DFT results

CaMgPtGa [Amm2, no. 38] by r2SCAN meta-GGA (remark: metallic, and in good metals electrons carry most of the heat) => bulk over shear modulus 2.17, longitudinal sound speed 3.88 km/s, transverse sound speed 2.07 km/s, mean sound speed 2.31 km/s, Debye temperature 251 K, minimum lattice thermal conductivity 0.59 W/(m K)
La₅RuSe₄ [I4/m, no. 87] by r²SCAN+rVV10 (remark: metallic, and in good metals electrons carry most of the heat) => bulk over shear modulus 1.93, longitudinal sound speed 4.05 km/s, transverse sound speed 2.24 km/s, mean sound speed 2.50 km/s, Debye temperature 244 K, minimum lattice thermal conductivity 0.51 W/(m K)
Mg6NiPd5 [Cmmm] by r2SCAN meta-GGA (remark: metallic, and in good metals electrons carry most of the heat) => bulk over shear modulus 2.86, longitudinal sound speed 4.77 km/s, transverse sound speed 2.33 km/s, mean sound speed 2.62 km/s, Debye temperature 314 K, minimum lattice thermal conductivity 0.85 W/(m K)
Nb5WMo4 [P4/mmm] by r2SCAN meta-GGA (remark: metallic, and in good metals electrons carry most of the heat) => bulk over shear modulus 2.96, longitudinal sound speed 5.72 km/s, transverse sound speed 2.76 km/s, mean sound speed 3.10 km/s, Debye temperature 361 K, minimum lattice thermal conductivity 0.96 W/(m K)
Pt₃In₂ [P6₃/mmc, no. 194] by r2SCAN meta-GGA (remark: metallic, and in good metals electrons carry most of the heat) => bulk over shear modulus 2.27, longitudinal sound speed 4.00 km/s, transverse sound speed 2.11 km/s, mean sound speed 2.36 km/s, Debye temperature 264 K, minimum lattice thermal conductivity 0.65 W/(m K); vs experiment: Debye temperature 254 K (hexagonal Pt3Tl2 type, ceramic, calorimetric, low-temperature heat capacity)
BaSr₂Ge₄ [Immm, no. 71] by r2SCAN meta-GGA (remark: metallic, and in good metals electrons carry most of the heat) => bulk over shear modulus 1.40, longitudinal sound speed 4.08 km/s, transverse sound speed 2.47 km/s, mean sound speed 2.73 km/s, Debye temperature 266 K, minimum lattice thermal conductivity 0.54 W/(m K)
InGaMo₂O₈ [P-3m1, no. 164] by r²SCAN+U => bulk over shear modulus 1.85, longitudinal sound speed 4.29 km/s, transverse sound speed 2.40 km/s, mean sound speed 2.68 km/s, Debye temperature 312 K, minimum lattice thermal conductivity 0.78 W/(m K)
Na₂U(PO₄)₂ [P-3, no. 147] by r²SCAN+U => bulk over shear modulus 2.53, longitudinal sound speed 4.38 km/s, transverse sound speed 2.23 km/s, mean sound speed 2.50 km/s, Debye temperature 303 K, minimum lattice thermal conductivity 0.81 W/(m K)
Ba2RhZn3 [Fmmm] by r2SCAN meta-GGA (remark: metallic, and in good metals electrons carry most of the heat) => bulk over shear modulus 3.23, longitudinal sound speed 2.97 km/s, transverse sound speed 1.39 km/s, mean sound speed 1.57 km/s, Debye temperature 156 K, minimum lattice thermal conductivity 0.36 W/(m K)
MoSb [P4/nmm, no. 129] by r²SCAN+rVV10 (remark: metallic, and in good metals electrons carry most of the heat) => bulk over shear modulus 1.77, longitudinal sound speed 3.73 km/s, transverse sound speed 2.12 km/s, mean sound speed 2.35 km/s, Debye temperature 254 K, minimum lattice thermal conductivity 0.58 W/(m K)
LaCu₄ [I-4m2, no. 119] by r2SCAN meta-GGA (remark: metallic, and in good metals electrons carry most of the heat) => bulk over shear modulus 3.11, longitudinal sound speed 4.14 km/s, transverse sound speed 1.96 km/s, mean sound speed 2.21 km/s, Debye temperature 258 K, minimum lattice thermal conductivity 0.69 W/(m K)
C₁₄H₂₆N₂O₁₂Zn [P-1, no. 2] by r²SCAN+rVV10 => bulk over shear modulus 2.71, longitudinal sound speed 4.35 km/s, transverse sound speed 2.16 km/s, mean sound speed 2.43 km/s, Debye temperature 352 K, minimum lattice thermal conductivity 1.1 W/(m K)
SrAu₄Zn₆ [P-6m2, no. 187] by r2SCAN meta-GGA (remark: metallic, and in good metals electrons carry most of the heat) => bulk over shear modulus 5.18, longitudinal sound speed 3.36 km/s, transverse sound speed 1.32 km/s, mean sound speed 1.49 km/s, Debye temperature 169 K, minimum lattice thermal conductivity 0.48 W/(m K)
CaNb2Al4 [I4/mmm] by r2SCAN meta-GGA (remark: metallic, and in good metals electrons carry most of the heat) => bulk over shear modulus 1.57, longitudinal sound speed 6.67 km/s, transverse sound speed 3.91 km/s, mean sound speed 4.34 km/s, Debye temperature 486 K, minimum lattice thermal conductivity 1.1 W/(m K)
Ti₅WPd₄ [P4/mmm, no. 123] by r2SCAN meta-GGA (remark: metallic, and in good metals electrons carry most of the heat) => bulk over shear modulus 4.64, longitudinal sound speed 4.86 km/s, transverse sound speed 1.99 km/s, mean sound speed 2.25 km/s, Debye temperature 267 K, minimum lattice thermal conductivity 0.78 W/(m K)
ZrTiCSe [P6₃mc, no. 186] by r2SCAN meta-GGA (remark: metallic, and in good metals electrons carry most of the heat) => bulk over shear modulus 1.43, longitudinal sound speed 7.02 km/s, transverse sound speed 4.23 km/s, mean sound speed 4.67 km/s, Debye temperature 565 K, minimum lattice thermal conductivity 1.4 W/(m K)